Computed values

We ran DFT-HSE06 on SnCl2·H2O [P212121] and found that its calculated band-gap energy is 4.2 eV.

We ran DD-RSH-CAM with spin-orbit coupling on matlockite (lead chlorofluoride) [P4/nmm] and found that its calculated band-gap energy is 5.1 eV. Experimentally, it has an optical gap of 4.59 eV (single crystal, transmission edge).